{"compound": "K2PdPt2Se4", "space_group": "Fmmm", "method": "DFT-HSE06", "calculated lowest direct bandgap [eV]": 1.38}
{"compound": "Ti6FeSb2", "space_group": "Fm-3m", "method": "DFT-PBE", "calculated energy band gap [eV]": 0.00}
{"compound": "PdBr4", "space_group": "Cmmm", "method": "rev-vdW-DF2", "density ρ [g cm⁻³]": 5.43}
{"compound": "Ni2ZnB2", "space_group": "Cmmm", "method": "r2SCAN+rVV10", "density ρ [g cm⁻³]": 7.54, "cohesive energy per atom [eV/atom]": 5.00, "N(E_F) [per eV per atom]": 0.234}
{"compound": "Ti4RuSi3", "space_group": "I4/mcm", "method": "DFT-PBE", "net magnetic moment μ [μB per atom]": 0.00}
{"compound": "DyPd2Sb", "space_group": "Fm-3m", "method": "DFT-PBE", "density ρ [g cm⁻³]": 10.43, "formation energy ΔE_cp relative to the most competing phases [meV atom⁻¹]": 81, "N(E_F) [per eV per atom]": 0.32}
{"compound": "Hg3OCl", "space_group": "I213", "method": "DFT-HSE06", "calculated lowest direct bandgap [eV]": 1.57}
{"compound": "BaMgSi", "space_group": "Pnma", "method": "DFT-r2SCAN", "mean atomic volume [Å³/atom]": 27.9, "measured": "BaMgSi (P4/nmm): volume 27.88 Å³/atom (diffraction)"}
{"compound": "AgBa2O2Cl", "space_group": "R-3m", "method": "DFT-PBE", "net magnetic moment μ [μB per atom]": 0.00}
{"compound": "Rb2AgNiF5", "space_group": "P4/mmm", "method": "r2SCAN+U", "ferromagnetic stabilization energy at fixed geometry [meV per magnetic atom]": -30.0, "Δ(E_AFM − E_FM) per +1% volumetric strain [meV per magnetic atom]": 1.05, "volume change on going from antiparallel to parallel spin order [%]": 0.19, "ferromagnetic moment size normalised to that in the antiparallel configuration": 1.01, "proportion of the energy gain from antiparallel spin ordering removed by expanding the cell volume by 1% [%]": 3.5, "AFM stabilization energy relative to FM order at identical geometry [meV per magnetic atom]": 30}
{"compound": "TlNbO3", "space_group": "I41md", "method": "DFT-r2SCAN", "mean atomic volume [Å³/atom]": 15.2}
{"compound": "HfCo3", "space_group": "Pm-3m", "method": "DFT-PBE", "mean atomic volume [Å³/atom]": 13.0}